Computed values

Ni3Si (Pm-3m)
functional: DFT (PBEsol)
lowest zone-centre optic mode frequency (negative when imaginary): 209.3 cm^-1

VNbS₄, two-dimensional crystal, +4% biaxial strain in its plane
functional: optB86b-vdW
magnetic moment: 0.2 Bohr magnetons per atom

PtCuAl₃ (No. 156)
functional: LAK
mean density of states in a window of roughly ±0.2 eV centred on E_F: 0.187 states/eV per atom

body-centered tetragonal zinc monoxide
functional: DFT (PBE)
total energy per atom referenced to the wurtzite (B4) structure: 23.19 meV/atom

BaSnNCl (No. 160)
functional: PET-MAD-S 1.6 (machine-learned potential)
lowest zone-centre optic mode frequency (negative when imaginary): 55.59 cm^-1

PbMgSeTe (No. 160), at 2 GPa
functional: DFT (PBEsol)
unit cell dimension a: 4.160 Å
c-axis length: 20.75 Å
mass density: 7.020 g cm⁻³
nearest-neighbor distance averaged over all atoms: 2.871 Å
mean distance d_avg of the 6 nearest atoms from the Mg site: 2.844 Å

HfMoO₅ (No. 6), -3% biaxial strain in the (001) plane
functional: PET-OMat-S+D3(BJ) (machine-learned potential)
volume: 13 Å³/atom

ordered Al₀.₇₅Ga₀.₂₅As (No. 215), +4.5% biaxial strain in the (111) plane
functional: DFT (PBE)
strain energy per atom: 40.75 meV/atom
mean in-plane stress σ_∥ (positive = tensile): 5.680 GPa

RbMgScN₂ (No. 115)
functional: DFT (PBE)
elastic stiffness coefficient c13: 9.77 GPa
elastic stiffness coefficient c33: 66.77 GPa
elastic stiffness coefficient c44: 1.63 GPa
Poisson's ratio (Voigt–Reuss–Hill average): 0.322

GeSSe, sheet
functional: DFT (PBE)
lowest zone-centre optic mode frequency (negative when imaginary): 120.8 cm^-1

iridium diphosphide (No. 14)
functional: DFT (PBE)
calculated minimum direct energy gap: 1.538 eV

cubic double perovskite Sr₂ZnMoO₆, -3% biaxial strain in the (110) plane
functional: DFT-LDA
calculated band gap: 1.9 eV
experiment: unstrained Sr2ZnMoO6 (I4/m): band gap 2.7 eV (powder, diffuse reflectance)